First-principles data

Compound  Space group  Case  Theory  Remark  Result  experiment
ordered Sc0.625Ga0.375N  P4mm  -  HSE06  -  V/N 11 Å3/atom  -
Ta4Au  Fmmm  biaxial ε∥ = -2%, (010) plane  r2SCAN+SOC  -  average DOS within approximately ±0.2 eV of the Fermi level 0.860 states/eV per atom  -
ordered Mg0.5Zn1.5LaAl2  P-4m2  -  HSE06  -  average DOS within approximately ±0.2 eV of the Fermi level 0.254 states/eV per atom; Voigt–Reuss–Hill shear modulus 49.66 GPa; VRH Young's modulus 119.7 GPa; C11 127.4 GPa; C12 26.38 GPa; C13 47.62 GPa  -
Sb4AlNAs4  I-4  -  SG4  -  formation energy from the elements 0.2 eV per atom  -
ordered Hf1.5Ti0.5CGe  P3m1  -  optB88-vdW  -  formation energy from the elements -0.9 eV per atom  -
Pb3Zr2SnO9  P3m1  -  SevenNet-0+D3(BJ) (machine-learned potential)  -  C44 22.50 GPa; Hill-averaged Poisson ratio 0.351; longitudinal sound velocity vl (polycrystalline) 4.725 km s⁻¹; vt (polycrystal) 2.264 km s⁻¹; Debye temperature derived from elastic moduli 310.1 K  -
chalcopyrite cadmium germanium arsenide  I-42d  -  PBEsol0  -  V/N 24 Å3/atom  -
Ag2CdSiSeTe3  Cm  -  LDA  without LO-TO splitting  top zone-centre optical mode 372 cm⁻¹  -
Nb2VC3  P4/mmm  -  OFR2  doubtful: it includes the strain energy of another functional's geometry  formation energy from the elements -0.6 eV per atom  -
Pd5InGe  P4/mmm  -  PBEsol  -  average DOS within approximately ±0.2 eV of the Fermi level 0.322 states/eV per atom; Voigt–Reuss–Hill shear modulus 59.34 GPa; VRH Young's modulus 159.5 GPa; C11 225.2 GPa; C12 146.0 GPa; C13 139.8 GPa  -
Na2SnCl6 (sodium hexachlorostannate)  P-31m  -  SG4  -  orientationally averaged electronic relative permittivity εr,∞ 3.001; directionally averaged long-wavelength refractive index 1.732  -
Co4Ga3Ge  P4/mmm  -  HSE06  doubtful  V/N 12 Å3/atom  -
Si3C  P-3m1  +1% uniaxial strain along [11-20]  GFN1-xTB (tight binding)  -  average DOS within approximately ±0.2 eV of the Fermi level 0.141 states/eV per atom; strain energy Es 0.719 meV/atom; uniaxial stress (tension positive) 1.521 GPa  -
BaAg2SiTe3Se  Cm  -  r2SCAN  without LO-TO splitting  top zone-centre optical mode 397 cm⁻¹  -
PdAuSb2  P-3m1  -  PBEsol  -  formation energy from the elements -0.3 eV per atom  -
Sr2InO3Cl  P4/nmm  using the Ba2InO3Cl cell parameters  r2SCAN+D3(BJ)  without LO-TO splitting  top zone-centre optical mode 617 cm⁻¹  -
CaGeCl4  C2/m  -  LDA  -  highest phonon frequency at q = 0 for the cell used in the calculation 296.1 cm⁻¹  -
Ga4BSb5  Imm2  -  PET-OMAD-S (machine-learned potential)  without LO-TO splitting  top zone-centre optical mode 519 cm⁻¹  -
Ge3Si2C  P3m1  biaxial ε∥ = +0.5%, (10-10) plane  HSE06  -  V/N 18 Å3/atom  -
CaAs2N4  Cc  -  PBEsol  -  V/N 14 Å3/atom  -
ordered In0.2Al0.8P0.8Sb0.2  R3m  uniaxial [11-20] strain of -1.5%  PBEsol  -  lowest optical phonon frequency at Γ (imaginary shown as negative) 38.13 cm⁻¹  -
KScPo2  P63/mmc  -  HSE06  -  V/N 35 Å3/atom  -
Ba2CdB2O6  C2/m  -  r2SCAN  -  lowest optical phonon frequency at Γ (imaginary shown as negative) 84.34 cm⁻¹; orientationally averaged electronic relative permittivity εr,∞ 3.364; directionally averaged long-wavelength refractive index 1.834  -
AgGaSeTe  I2_12_12_1  -  HSE06  -  calculated bandgap 1.3 eV  -
Pb2CrSbO6  C2/m  -  HSE06  -  magnetization M 0.3 Bohr magnetons per atom  -
AlPt2Zn2Ga2  R-3m  -  PBEsol  doubtful: the cell is unstable against strain in DFT  C11 -22.22 GPa; C12 397.4 GPa; C13 66.87 GPa; C33 175.3 GPa; C44 -136.2 GPa  -
Li2CdSnS4  I-42m  biaxial ε∥ = -1.5%, (001) plane  r2SCAN  without LO-TO splitting  top zone-centre optical mode 374 cm⁻¹  -
HfMgAl2  P4/mmm  -  PET-OMat-S (machine-learned potential)  -  formation energy from the elements -0.3 eV per atom  -
IrAl4  R-3m  -  PBEsol  -  average DOS within approximately ±0.2 eV of the Fermi level 0.415 states/eV per atom  -
TiWPt6  P-6m2  -  LDA  -  average DOS within approximately ±0.2 eV of the Fermi level 0.659 states/eV per atom  -
Li2O  P42/mnm  -1.2% biaxial strain in the (110) plane  PET-OMat-S (machine-learned potential)  -  V/N 9 Å3/atom  unstrained Li2O (Fm-3m): volume 8.23 Å³/atom (diffraction)
RbNbS3  Amm2  -  HSE06  doubtful: it includes the strain energy of another functional's geometry  formation energy from the elements -1.1 eV per atom  -